CsClF6 [No. 148] | DFT-LDA | hole effective mass mh* harmonically averaged over directions: 2.800 m_0
Cs3BiO4 [No. 44] | DFT (PBEsol) (remark: doubtful) | hole effective mass mh* harmonically averaged over directions: 3.788 m_0
CI5NS2 [P-1] | GLLB-SC (remark: doubtful) | hole effective mass mh* harmonically averaged over directions: 2.114 m_0
K2CdTiO4 [No. 82] | DFT (PBEsol) (remark: doubtful) | hole effective mass mh* harmonically averaged over directions: 5.838 m_0
Cu2Al2Se2TeS [No. 1] | DFT (PBEsol) | hole effective mass mh* harmonically averaged over directions: 0.337 m_0
La4SiGeBr4 [P2/m], +1.2% shear strain between [100] and [010] | EV93 (remark: doubtful) | hole effective mass mh* harmonically averaged over directions: 1.008 m_0
C6H18SSi2 [No. 15], at 2 GPa | r2SCAN+rVV10 (remark: doubtful) | hole effective mass mh* harmonically averaged over directions: 3.057 m_0
monoclinic aluminum niobate [No. 12], -0.8% uniaxial strain along [010] | AM05 | hole effective mass mh* harmonically averaged over directions: 2.761 m_0
Li4CuBr5 [R3m], +2% uniaxial strain along [11-20], other dimensions held | DFT (PBEsol) | hole effective mass mh* harmonically averaged over directions: 1.093 m_0 | ΔE vs. the undeformed cell: 0.994 meV atom⁻¹ | σ_uniaxial (tensile > 0): 0.764 GPa
Ba6Mo2N6O [No. 148] | DFT (PBEsol) | hole effective mass mh* harmonically averaged over directions: 0.874 m_0 | isotropic shear modulus μ (Hill approximation): 24.78 GPa | VRH Young's modulus: 64.74 GPa | elastic modulus C11: 103.9 GPa | elastic modulus C12: 38.52 GPa
tungsten disulfide [No. 187] | rev-vdW-DF2 | hole effective mass mh* harmonically averaged over directions: 0.759 m_0 [measured: WS2 (single layer, P63/mmc): hole mass 0.39 m_e (monolayer, film, 300 K, parabolic fit of ARPES bands)]
MgAg2MoSe4 [No. 82] | HSE12s (remark: not the ground state) | hole effective mass mh* harmonically averaged over directions: 1.161 m_0 | isotropic shear modulus μ (Hill approximation): 13.12 GPa | VRH Young's modulus: 36.08 GPa | elastic modulus C11: 61.28 GPa | elastic modulus C12: 41.51 GPa | elastic modulus C13: 42.87 GPa
cyclohexasulfur (sulfur), +0.75% biaxial strain in the (0001) plane | HSE06+D3 (remark: doubtful) | hole effective mass mh* harmonically averaged over directions: 2.908 m_0
hexagonal lanthanum oxide [No. 164], +2.4% shear strain between [0001] and [1-100] | WC (remark: doubtful) | hole effective mass mh* harmonically averaged over directions: 1.540 m_0
palmierite-type strontium orthovanadate | DFT-LDA (remark: doubtful) | hole effective mass mh* harmonically averaged over directions: 2.056 m_0
ScOI [C2/m], -3% biaxial strain in the (100) plane | DFT-LDA | hole effective mass mh* harmonically averaged over directions: 0.647 m_0
BeCd6S7 [No. 146] | r2SCAN meta-GGA | hole effective mass mh* harmonically averaged over directions: 0.406 m_0 | isotropic shear modulus μ (Hill approximation): 21.03 GPa | VRH Young's modulus: 56.92 GPa | elastic modulus C11: 97.95 GPa | elastic modulus C12: 49.88 GPa
FrRbMnF5 [No. 47] | HSE06 hybrid DFT | hole effective mass mh* harmonically averaged over directions: 2.620 m_0 | isotropic shear modulus μ (Hill approximation): 10.87 GPa | VRH Young's modulus: 27.85 GPa | largest single-site spin moment (m_max): 3.465 μB | Poisson's ratio νH in the Hill approximation: 0.281 | polycrystalline longitudinal sound velocity: 2.842 km/s
CdZn3O4 [No. 166], +1% biaxial strain in the (0001) plane | DFT (PBEsol) (remark: doubtful: the gap is so narrow that the bands may be inverted) | hole effective mass mh* harmonically averaged over directions: 0.758 m_0
Ga2Se2Te [No. 109], -1% biaxial strain in the (100) plane | DFT (PBEsol) | hole effective mass mh* harmonically averaged over directions: 0.362 m_0 | ΔE vs. the undeformed cell: 1.138 meV atom⁻¹ | avg. in-plane stress (+ = tension): -0.532 GPa
KAg3CdC6N6 [No. 149] | r2SCAN meta-GGA | hole effective mass mh* harmonically averaged over directions: 0.893 m_0
LiLa2CuO2S2 [P-4m2] | PBEsol+U | hole effective mass mh* harmonically averaged over directions: 0.663 m_0
CsNa2P [No. 225] | DFT-LDA | hole effective mass mh* harmonically averaged over directions: 0.274 m_0 | isotropic shear modulus μ (Hill approximation): 4.70 GPa | VRH Young's modulus: 13.29 GPa | elastic modulus C11: 52.06 GPa | elastic modulus C12: 12.61 GPa
XeC2O4F2 [No. 12], -4.5% biaxial strain in the (100) plane, other dimensions held | rVV10 (remark: doubtful) | hole effective mass mh* harmonically averaged over directions: 3.201 m_0
Mg3AsCl3 [Pm] | DFT-LDA | hole effective mass mh* harmonically averaged over directions: 0.466 m_0
C6H4FNO2 [No. 2], at 1.5 GPa | r2SCAN+D3(BJ) | hole effective mass mh* harmonically averaged over directions: 3.297 m_0
Ruddlesden-Popper strontium orthotitanate [No. 139], +1.5% uniaxial strain along [110] | DFT (PBEsol) (remark: doubtful) | hole effective mass mh* harmonically averaged over directions: 1.476 m_0
Li2CdSiSe2Te2 [No. 42] | WC (remark: doubtful) | hole effective mass mh* harmonically averaged over directions: 0.656 m_0
Ba2LaTaO6 [No. 14], +4.5% shear strain between [001] and [010] | DFT (PBEsol) (remark: doubtful) | hole effective mass mh* harmonically averaged over directions: 1.931 m_0
Te2SbAsCl2 [No. 8] | r2SCAN+D3(BJ) | hole effective mass mh* harmonically averaged over directions: 0.717 m_0 | isotropic shear modulus μ (Hill approximation): 14.59 GPa | VRH Young's modulus: 36.31 GPa | Poisson's ratio νH in the Hill approximation: 0.244
Sr2PbB3P3O15 [No. 5] | DFT (PBEsol) (remark: doubtful) | hole effective mass mh* harmonically averaged over directions: 1.625 m_0
zirconia [No. 137], +2.25% shear strain between [100] and [001] | TASK (remark: doubtful) | hole effective mass mh* harmonically averaged over directions: 1.529 m_0